1. β-tellurium(VI) oxide, +1.6% [0001] uniaxial strain: DD-PBE0 computed Eg 3.04 eV [measured: unstrained TeO3 (VF3-type rhombohedral (phase I, beta-TeO3), R-3c): band gap = 3.25 eV (powder)]